DFT results

Crystal	Space group	Case	Method	Remark	Calculated band gap [eV]	experimental value
KCaZrTaO6	F-43m	at 4 GPa	GGA-PBE	-	2.80	-
Sb<sub>2</sub>PI	P3m1	-	DFT-LDA	-	0.00	-
ordered Si<sub>0.5</sub>Ge<sub>0.5</sub>	Pmma	-1% biaxial strain parallel to (010)	AM05	-	0.26	Si0.5Ge0.5 (alloy, amorphous): optical gap = 1.45 eV (film, hydrogenated a-Si,Ge:H, about 50 at.% Ge, glow discharge, Tauc plot)
ordered SnS<sub>1.25</sub>Se<sub>0.75</sub>	Cm	-	HSEsol	-	1.27	SnS1.25Se0.75 (alloy, P-3m1): optical gap = 1.71 eV (300 K, piezoreflectance)
KF	Fm-3m	+2.4% biaxial strain in the (001) plane	GW (G₀W₀@LDA)	-	9.96	unstrained KF (Fm-3m): band gap = 11.0 eV
Ba<sub>2</sub>RuTaO<sub>6</sub>	P4/mmm	+1% biaxial strain parallel to (001)	HSE	-	0.00	-
cubic WO<sub>3</sub>	-	-	PBE0@PBE	doubtful: the k-mesh, or the interpolation on it, may be too coarse	2.75	WO3 (P21/c): band gap = 2.7 eV (n-type)
TaMo	Cmmm	+2.25% biaxial strain parallel to (100)	PBE+SOC	-	0.00	-
NaLaZr2O6	Imm2	+3.6% shear strain between [010] and [001]	GGA-PBE	-	3.69	-
ilmenite-type LiTaO<sub>3</sub>	-	-	HSE06@PBE	-	6.26	LiTaO3 (R3c): band gap = 4.8 eV
monoclinic NaOH	-	uniaxially strained by +1.5% along [010]	r²SCAN	-	3.73	-
Zn<sub>5</sub>HgSe<sub>5</sub>Te	P3m1	cell parameters taken from Cd<sub>5</sub>HgSe<sub>5</sub>Te	WC	-	0.00	-
GeSnO<sub>3</sub>	Amm2	external pressure of 7.5 GPa	HSEsol	-	2.90	-
HfSiO4	P-4m2	-	LAK	-	3.18	HfSiO4 (amorphous): band gap = 6.0 eV
TaW3S8	Pmm2	at 4 GPa	GFN1-xTB (tight binding)	-	0.00	-
BiFeTa2O8	Cm	-1% uniaxial strain along [010]	PBE+U	-	1.59	-
Mn<sub>2</sub>ZnTe<sub>3</sub>	P-3m1	uniaxially strained by -0.5% along [0001]	DFT-LDA	-	0.00	-
tsumoite (BiTe)	-	+2.4% biaxial strain parallel to (0001)	r²SCAN+D3(BJ)	-	0.00	-
Pb<sub>2</sub>ZrSnO<sub>6</sub>	P4/mmm	external pressure of 8 GPa	GGA-PBEsol	-	2.39	-